First-principles data

Co2Ni2TiGe (P3m1), at 5 GPa by PBEsol → volume 11.1 Å³/atom
Sr₂TiNbO₆ (P4/mmm) by PET-OMat-S (machine-learned potential) → volume 13.0 Å³/atom
Cd5Se2Te3 (R3m) by PET-OMAD-S (machine-learned potential) → volume 31.7 Å³/atom
RuNiAl2 (Pmmm), P4/mmm order with 33% unlike pairs by TPSS → volume 12.7 Å³/atom
ZrVSe₄ (Pc), +0.8% biaxial strain in the (001) plane by PBEsol → volume 21.4 Å³/atom
BaPbTi2O6 (Imm2), -1.5% biaxial strain in the (001) plane by PBE → volume 13.0 Å³/atom
half-Heusler TaFeSb by r2SCAN → volume 17.3 Å³/atom
In₄Sb₃As (P-43m) by PBE → volume 34.7 Å³/atom
CaZnO₂ (R3m) by r2SCAN+rVV10 → volume 14.5 Å³/atom
Ge₃C (P6₃mc), +1.5% biaxial strain in the (0001) plane by MACE-MPA-0 (machine-learned potential) → volume 17.3 Å³/atom
Cs₂InScH₆ (Fm-3m) by MACE-MPA-0 (machine-learned potential) → volume 19.2 Å³/atom
Sc3InN4 (P4/mmm) by PET-OMat-S (machine-learned potential) → volume 11.9 Å³/atom
Au₂O₃ (Fdd2) by vdW-DF-C09 → volume 13.1 Å³/atom; vs observed: volume 12.95 Å³/atom (diffraction)
MnPd (R-3m) by PET-OMat-S (machine-learned potential) (remark: not the ground state) → volume 15.1 Å³/atom; vs observed: MnPd (P4/mmm): volume 14.84 Å³/atom (diffraction)
TaNbWC3 (P3m1), -2.25% uniaxial strain along [0001] by PET-OMAD-S (machine-learned potential) → volume 10.7 Å³/atom
Li₂TaVO₆ (R-3) by PET-OMAD-S (machine-learned potential) → volume 9.8 Å³/atom
α-Si₃N₄, -1% biaxial strain in the (10-10) plane by SevenNet-0 (machine-learned potential) → volume 10.5 Å³/atom; vs observed: unstrained Si3N4 (P31c): volume 10.49 Å³/atom (diffraction)
Fe2Si3 (P-4c2) by PBEsol → volume 11.7 Å³/atom
SiO₂ (P6₂22), +2% uniaxial strain along [0001] by PBEsol → volume 14.1 Å³/atom; vs observed: unstrained SiO2 (P6222): volume 13.23 Å³/atom (diffraction)
In₄GaSb₅ (R3m), -1% uniaxial strain along [11-20] by PET-OMAD-S (machine-learned potential) → volume 33.2 Å³/atom
Ba2YGaTe5 (Cmc21), -1.2% uniaxial strain along [001] by LDA → volume 33.3 Å³/atom; vs observed: unstrained Ba2YGaTe5 (Cmc21): volume 34.73 Å³/atom (153 K, diffraction)
Na₄HgTl₃ (P-4m2) by PBE → volume 27.3 Å³/atom
InAlPSb (P3m1), -0.8% biaxial strain in the (10-10) plane by r2SCAN → volume 27.0 Å³/atom
YInN2 (Cm) by PET-OMat-S (machine-learned potential) → volume 13.9 Å³/atom